Computed values

crystal; system; theory; result; measured
HfTiSe4; two-dimensional crystal, biaxially strained in plane by +0.75%; PBE; "energy relative to the unstrained structure 0.715 meV/atom; average in-plane stress (tensile positive) 0.545 N/m"; -
L10 NiZn; +0.5% strain applied along the [110] axis; WC; average volume per atom 12 A^3/atom; unstrained NiZn (P4/mmm): volume 12.19 Å³/atom (diffraction)